Calculated properties

1. trigonal intermetallic In2Cu (P-3m1, trigonal): WC cell volume per atom 20.3 Å^3/atom
2. cubic HfNiGe (hafnium nickel germanide) (F-43m, cubic): PET-OMat-S (machine-learned potential) cell volume per atom 16.7 Å^3/atom
3. trigonal BaMg2Sb2 (barium magnesium antimonide) (P-3m1, trigonal), at 1.5 GPa: AM05 cell volume per atom 30.8 Å^3/atom [measured: BaMg2Sb2 (P-3m1) at ambient pressure: volume 31.92 Å³/atom (diffraction)]
4. rock-salt NbC: PBE cell volume per atom 11.3 Å^3/atom [measured: volume 11.16 Å³/atom (diffraction)]